[optB88-vdW] Cl4Cs2F2Ge (space group I4/mmm, No. 139), at 2 gigapascals: atomic volume = 24.5 Å3/atom
[r2SCAN+SOC] Y3N2 (yttrium nitride) (space group P-3m1, No. 164): atomic volume = 18.4 Å3/atom
[r2SCAN meta-GGA] C2LiLuO6 (space group R-3, No. 148), +2.4% strain applied along the [0001] axis: lowest Γ-point phonon frequency excluding acoustic modes (imaginary reported as negative) = 91.38 1/cm, ⟨ε_∞⟩ = 2.853, long-wavelength refractive index n_∞ averaged over polarisation directions = 1.689, birefringence (n_e − n_o) = -0.209
[DFT-LDA] intermetallic LaScGa2 (space group P4/mmm, No. 123), -1% strain applied along the [001] axis: DOS within ~0.2 eV of E_F = 0.593 states/eV per atom, average Fermi velocity = 3.664 10⁵ m/s, energy difference ΔE with respect to the unstrained lattice = 0.617 meV/atom, uniaxial stress (+ tensile, − compressive) = -0.889 GPa
[DFT (PBEsol)] ε-Cu3Sn (space group Pmmn), +4.5% shear strain between [010] and [100]: DOS within ~0.2 eV of E_F = 0.266 states/eV per atom, energy difference ΔE with respect to the unstrained lattice = 5.516 meV/atom, τ = 2.751 GPa
[DFT-LDA] intermetallic Mg2PtZn (space group P63/mmc, No. 194): DOS within ~0.2 eV of E_F = 0.435 states/eV per atom
[r2SCAN meta-GGA] Ag2SnCdCl6 (silver tin cadmium chloride) (space group R3, No. 146) (remark: doubtful): average electron effective mass = 0.70 m_e
[HLE17] Y2C3N6 (space group C2/m) (remark: doubtful): hole eff. mass (directional harmonic avg.) = 1.859 m_e
[PET-OMat-S (machine-learned potential)] Al4As3BP2 (space group R3m, No. 160): atomic volume = 20.6 Å3/atom
[r2SCAN meta-GGA] ScPO4 (space group Cmmm) (remark: doubtful: two programs disagree under PBEsol): enthalpy of formation = -2.66 eV per atom
[SCAN] AgHS (space group Aem2), +1.5% biaxial strain in the (100) plane: calculated lowest direct bandgap = 2.792 eV
[SevenNet-0 (machine-learned potential)] ordered Mg0.5Hg0.5Te0.25Se0.75 (space group Cm, No. 8): polycrystalline transverse sound velocity = 1.505 km/s, Debye temperature (elastic) = 161.7 K
[DD-r2SCANH] scheelite-type barium tungstate, under biaxial strain of +1% in the (001) plane: calculated lowest direct bandgap = 7.957 eV
[DFT (PBEsol)] Li2BaTiO4 (space group I-42m), +1.5% uniaxial strain along [001]: lowest Γ-point phonon frequency excluding acoustic modes (imaginary reported as negative) = 143.7 1/cm, ⟨ε_∞⟩ = 3.774, long-wavelength refractive index n_∞ averaged over polarisation directions = 1.943, birefringence (n_e − n_o) = 0.031
[r2SCAN meta-GGA] intermetallic ZrTaFeAl3 (space group R3m, No. 160) (remark: without LO-TO splitting): highest phonon wavenumber at q = 0 (without LO–TO splitting) = 520 1/cm
[SevenNet-l3i5 (machine-learned potential)] barium gallate (BaGa2O4) (space group I41/a, No. 88): elastic stiffness constant C44 = 15.21 GPa, VRH Poisson's ratio = 0.401, longitudinal wave velocity of the polycrystalline aggregate = 4.649 km/s, polycrystalline transverse sound velocity = 1.887 km/s, Debye temperature (elastic) = 260.1 K
[r2SCAN+SOC] intermetallic Cu2Al (space group P-3m1, No. 164): DOS within ~0.2 eV of E_F = 0.213 states/eV per atom
[DFT-LDA] intermetallic HfPdCuIn (space group F-43m, No. 216), under biaxial strain of +1.5% in the (110) plane: DOS within ~0.2 eV of E_F = 0.395 states/eV per atom, average Fermi velocity = 5.063 10⁵ m/s
[DFT (PBEsol)] ScInAlN3 (scandium indium aluminum nitride) (space group P3m1, No. 156), at 4 gigapascals (remark: without LO-TO splitting): highest phonon wavenumber at q = 0 (without LO–TO splitting) = 676 1/cm
[rMGGAC] intermetallic La2Rh (space group R-3m, No. 166), under biaxial strain of -1.6% in the (0001) plane: DOS within ~0.2 eV of E_F = 0.993 states/eV per atom, average Fermi velocity = 3.522 10⁵ m/s
[r2SCAN meta-GGA] calcium metavanadate (CaV2O6) (space group C2/m, No. 12): average nearest-neighbor distance around V (CN = 5) = 1.821 Å
[DFT (PBEsol)] intermetallic AuInSn (space group P63mc, No. 186): DOS within ~0.2 eV of E_F = 0.422 states/eV per atom, unscreened plasma energy averaged over polarisation directions = 6.988 eV, ħω_p,ab = 7.316 eV, Drude plasma energy ħω_p along the c axis = 6.281 eV, direction-averaged ρλ = 10.32 10⁻¹⁶ Ω m², basal-plane ρλ = 9.663 10⁻¹⁶ Ω m²
[vdW-DF-cx] LaScP (lanthanum scandium phosphide) (space group I4/mmm, No. 139) (remark: without LO-TO splitting): highest phonon wavenumber at q = 0 (without LO–TO splitting) = 272 1/cm
[BLYP] ordered Ga0.5Al0.5BN2 (space group R3m, No. 160): atomic volume = 8.8 Å3/atom
[MACE-MPA-0 (machine-learned potential)] intermetallic V7Rh (space group Im-3m, No. 229): longitudinal wave velocity of the polycrystalline aggregate = 6.290 km/s, polycrystalline transverse sound velocity = 2.892 km/s, Debye temperature (elastic) = 407.9 K
[DFT (PBEsol)] CGeV2 (space group P63/mmc, No. 194), at 3 gigapascals: bulk resistivity at room temperature = 21.8 uOhm cm [lab value: CGeV2 (P63/mmc) at ambient pressure: resistivity = 21 μΩ cm (295 K)]
[DFT (PBEsol)] YAgGa (space group P-6m2): enthalpy of formation = -0.56 eV per atom
[PET-OMat-S (machine-learned potential)] CCrFe2Sn (space group P4/mmm, No. 123), +3% axial strain along [001] at fixed cross-section: lowest Γ-point phonon frequency excluding acoustic modes (imaginary reported as negative) = 92.73 1/cm
[r2SCAN meta-GGA] BeZn4Se3Te2 (space group Imm2): hole eff. mass (directional harmonic avg.) = 0.284 m_e
[r2SCAN meta-GGA] GeN3Sr3 (space group R-3, No. 148), in the unit cell of Ca3GeN3: average nearest-neighbor distance = 2.111 Å, ⟨d⟩ from the Sr site to its 4 NNs = 2.506 Å
[rVV10] ordered Mg0.5Cd0.5O (space group R3m, No. 160): calculated E_gap = 0.61 eV
[DFT-LDA] ordered Ta0.5Nb0.5Au (space group P4/mmm, No. 123) (remark: without LO-TO splitting): highest phonon wavenumber at q = 0 (without LO–TO splitting) = 204 1/cm